First-principles data

* SnO2 (space group I-4): HSE06 calculated direct band gap 4.004 eV [experimental value: SnO2 (rutile, P42/mnm): band gap = 3.8 eV (powder, UV-vis-NIR diffuse reflectance)]
* ordered Ga0.4Sc0.6N (space group R3m), at the lattice parameters of Ga2Al3N5: HSE12+SOC calculated direct band gap 4.560 eV
* ordered InI0.5Br0.5 (space group P-1): HSE06+D3(BJ) (remark: doubtful: it relaxed to a cell whose proportions differ from the given one's by over 8%) calculated direct band gap 0.231 eV, orientationally averaged effective hole mass (harmonic average) 0.036 m_e
* Al4S4TeSe (space group Cm), biaxial ε_∥ = -1.5%, (100) plane: r2SCAN+D3(BJ) calculated direct band gap 1.575 eV
* LaZrNbO6 (space group P312): LDA calculated direct band gap 3.821 eV
* NaAgHgGeSSe3 (space group P1), (010) in-plane biaxial strain of +2%, no out-of-plane cell relaxation: DSH+SOC calculated direct band gap 1.500 eV
* BaAg2S2 (space group P-3m1): PBEsol calculated direct band gap 0.880 eV
* BiNbO4 (space group Cmc2_1): DD-r2SCANH calculated direct band gap 4.346 eV [experimental value: BiNbO4 (P-1): band gap = 3.36 eV (powder, diffuse reflectance)]
* Na3ClF2 (space group P-3m1): LDA calculated direct band gap 3.552 eV
* orthorhombic BeSiN2 (space group Pna21), -0.8% biaxial strain in the (001) plane: evGW0@r2SCAN calculated direct band gap 7.170 eV
* ordered Sc0.5Al0.5N (space group I4_1/amd): Hartree-Fock calculated direct band gap 9.618 eV
* hexagonal Ga2S3 (space group P61), +2% biaxial strain in the (11-20) plane: HSEsol calculated direct band gap 2.735 eV [experimental value: unstrained Ga2S3 (monoclinic, Cc): band gap = 3.05 eV (single crystal, 300 K, thermoreflectance)]
* LiYPdPb (space group F-43m): HSE06 calculated direct band gap 0.938 eV
* SnSTe (space group I2_12_12_1): HSE06 calculated direct band gap 1.928 eV
* Mg5ZnS2Te4 (space group P3m1): r2SCAN calculated direct band gap 2.241 eV
* CaTiN2 (space group Pmmn): DD-RSH-CAM calculated direct band gap 2.026 eV